Simulation summary

crystal	space group	method	result	experiment
AmOBr	P4/nmm	r2SCAN+rVV10	local magnetic moment on Am 5.42 Bohr magnetons; local magnetic moment on O -0.07 Bohr magnetons	-
CaCu3Ge4O12	Im-3	r²SCAN	local magnetic moment on Cu 0.68 Bohr magnetons; local magnetic moment on O 0.08 Bohr magnetons	ordered moment 1.1 μB (polycrystal, for Cu, 5 K, SQUID saturation magnetization per Cu)
cubic perovskite SrVO₃	-	r²SCAN	local magnetic moment on V 0.82 Bohr magnetons	-
Mn2CoAl	F-43m	r²SCAN	local magnetic moment on Co 1.47 Bohr magnetons	-
double perovskite Ba₂MnReO₆	-	r²SCAN	local magnetic moment on Mn 4.11 Bohr magnetons; local magnetic moment on Re -0.37 Bohr magnetons	-
MgMnTi(PO₄)₃	Cc	r2SCAN+U	local magnetic moment on Mn 3.29 Bohr magnetons	-
AlCr₃VTe₈	R3m	r2SCAN+rVV10	local magnetic moment on Al 0.03 Bohr magnetons; local magnetic moment on Cr 3.08 Bohr magnetons; local magnetic moment on V 1.98 Bohr magnetons	-
MnSe2I12	C2/m	r2SCAN+U+rVV10	local magnetic moment on Mn 4.48 Bohr magnetons	-
AgCrSe2	R3m	r²SCAN	local magnetic moment on Cr 2.97 Bohr magnetons	ordered moment 2.7 μB (for Cr, neutron diffraction)
cubic perovskite strontium ferrate(IV)	Pm3̄m	r²SCAN	local magnetic moment on Fe 3.21 Bohr magnetons; local magnetic moment on O 0.14 Bohr magnetons	ordered moment 2.96 μB (cubic perovskite, single crystal, for Fe, 2 K, single-crystal neutron diffraction), ordered moment 0.3 μB (for O, approximate value, neutron diffraction)
cubic double perovskite SFMO	-	r²SCAN	local magnetic moment on Fe 3.74 Bohr magnetons; local magnetic moment on Mo -0.29 Bohr magnetons; local magnetic moment on O 0.09 Bohr magnetons	-
BaSrFeO4	Cmcm	r2SCAN+U	local magnetic moment on Fe 3.49 Bohr magnetons	-
spinel zinc thiochromite	Fd3̄m	r²SCAN	local magnetic moment on Cr 2.77 Bohr magnetons; local magnetic moment on S -0.06 Bohr magnetons	-
Hf₆VSb₂	P6̄2m	r²SCAN	local magnetic moment on V 0.72 Bohr magnetons	-
ZnVO₃	Cmcm	r2SCAN+U	local magnetic moment on V 0.73 Bohr magnetons	-
C₈H₁₂CoN₂O₄S	Pmc2₁	r2SCAN+rVV10	local magnetic moment on Co 2.55 Bohr magnetons	-
LuVO₃ perovskite	-	r2SCAN+U	local magnetic moment on V 1.52 Bohr magnetons	ordered moment 1.18 μB (distorted perovskite, for V, 4.2 K, neutron diffraction)
3R-niobium diselenide	-	r2SCAN+rVV10	local magnetic moment on Nb 0.54 Bohr magnetons	-
Heusler Co₂FeGe	-	r²SCAN	local magnetic moment on Co 1.54 Bohr magnetons; local magnetic moment on Fe 3.12 Bohr magnetons	ordered moment 2.56 μB (for Fe, 5 K, powder neutron diffraction)